First-principles data

| Compound | Symmetry | Case | observed | Theory | Remark | Result |
|---|---|---|---|---|---|---|
| TiVInC | #164 | - | - | DFT (PBEsol) | - | bulk elastic modulus 145 GPa |
| PbSi2Ge3 | #44 | - | - | sX-LDA | - | calculated band gap E_g 0.00 eV |
| Cs4Na2PAs | #187 | - | - | HSE06 hybrid DFT | doubtful: it relaxed to a cell whose proportions differ from the given one's by over 8% | cell volume per atom 42.5 Å^3/atom |
| half-Heusler LuNiSb | F-43m | at 8 GPa | - | vdW-DF | - | calculated band gap E_g 0.30 eV |
| alpha-boron | - | at p = 10 GPa | B (amorphous): smallest direct gap 1.38 eV (film, from spectral dependence of imaginary permittivity, optical constants) | DD-RSH-CAM | - | calculated lowest direct bandgap 2.270 eV |
| Mg4Nb2Pd3Au3 | I4/mmm | - | - | r2SCAN meta-GGA | doubtful: the cell and its end members may not have kept one structure | mixing enthalpy with respect to P4/mmm Mg2NbPd3 and P4/mmm Mg2NbAu3 3.977 meV per atom |
| InGaAl2Sb4 | #115 | - | - | DFT (PBEsol) | - | hole effective mass m_h* harmonically averaged over directions 0.085 m_0; G_H 26.85 GPa; isotropic Young's modulus in the Voigt–Reuss–Hill (VRH) scheme 68.42 GPa; C11 91.81 GPa; C12 22.00 GPa |
| Ag3InSb2 | I4/mmm | - | - | DFT (PBEsol) | without LO-TO splitting | highest phonon wavenumber at q = 0 (without LO–TO splitting) 176 cm^-1 |
| Pt | I4/mmm | - | - | HSE06 hybrid DFT | - | DOS within ~0.2 eV of E_F 0.790 states/eV per atom; ⟨v_F⟩ 9.342 10⁵ m/s |
| barium aluminum tantalate | #225 | - | - | SevenNet-0 (machine-learned potential) | - | bulk elastic modulus 155 GPa |
| B3N2P | Imm2 | +3.6% biaxial strain in the (100) plane | - | GFN1-xTB (tight binding) | - | cell volume per atom 8.3 Å^3/atom |
| KBeSb | #187 | - | - | PET-OMAD-S (machine-learned potential) | - | cell volume per atom 27.0 Å^3/atom |
| Cr6AlSi | P4/mmm | - | - | r2SCAN+SOC | doubtful | magnetic moment 0.62 Bohr magnetons per atom |
| BaPdCdGa | #160 | - | - | DFT (PBEsol) | - | DOS within ~0.2 eV of E_F 0.605 states/eV per atom; ⟨v_F⟩ 4.791 10⁵ m/s |
| YRu | P63/mmc | - | - | optB88-vdW | - | formation energy per atom -0.33 eV atom⁻¹ |
| MgGa2Se2Te2 | C2 | -1% biaxial strain in the (100) plane | - | r2SCAN meta-GGA | - | lowest q = 0 optical phonon frequency ν_opt (minus sign if imaginary) 61.33 cm^-1; mean electronic dielectric constant ε_∞ 6.800; isotropically averaged refractive index n(λ → ∞) 2.608 |
| Ga3Al4N7 | #160 | - | - | DFT (PBEsol) | - | hole effective mass m_h* harmonically averaged over directions 0.659 m_0; G_H 112.3 GPa; isotropic Young's modulus in the Voigt–Reuss–Hill (VRH) scheme 282.9 GPa; C11 382.8 GPa; C12 119.5 GPa |
| Mg2ZrO4 | #74 | - | - | PET-OMAD-S (machine-learned potential) | - | cell volume per atom 11.8 Å^3/atom |
| LaCd2HgSi | #107 | - | - | PET-OMat-S (machine-learned potential) | - | cell volume per atom 23.9 Å^3/atom |
| As4Se3O4 | #38 | - | - | HSE06 hybrid DFT | - | DOS within ~0.4 eV of E_F 0.048 states/eV per atom |
| wurtzite manganese(II) oxide | #186 | - | a = 3.372, c = 5.386 Å (diffraction); MnO (Fm-3m): density 5.4 g/cm³ (given as specific gravity) | r2SCAN meta-GGA | not the ground state | density 4.354 g/cm³; nearest-neighbor distance averaged over all atoms 2.061 Å; lattice parameter along the a axis 3.425 Å; cell length c 5.326 Å; mean distance between the manganese site and the 4 closest atoms 2.066 Å |
| ordered GaSb0.5P0.5 | #115 | - | - | PET-OMAD-S+D3(BJ) (machine-learned potential) | - | κ_l,avg (300 K) 22.81 W/m-K; lattice thermal conductivity κ_⊥ (normal to c) at 300 K 24.60 W/m-K; c-axis phonon thermal conductivity κ_ph at T = 300 K 19.24 W/m-K; mean κ_lat of the monoisotopic crystal at T = 300 K 23.41 W/m-K |
| AgLaCuGa2 | #119 | - | - | MACE-MPA-0 (machine-learned potential) | - | formation energy per atom -0.42 eV atom⁻¹ |
| MgO | Fm-3m | +0.5% uniaxial strain along [111] | unstrained MgO (magnesia, Fm-3m): band gap 7.8 eV | HLE17 | - | calculated band gap E_g 5.59 eV |